Calculated properties

* TaFe3 in #225: DFT-r2SCAN μ0M 1.30 T, spin polarisation P(EF) 28 %
* NiAs-type cobalt monoarsenide: DFT-r2SCAN modulus of rigidity 85.3 GPa, Young's modulus E 214 GPa, Poisson ratio 0.26, density ρ 8.21 g/cm³, inverse volume compressibility 146 GPa, universal anisotropy index A^U 0.23; vs experiment: CoAs (MnP-type orthorhombic, Pnma): bulk modulus = 123 GPa (high-pressure diffraction); CoAs (orthorhombic, Pnma): density = 8.22 g/cm³ (298 K)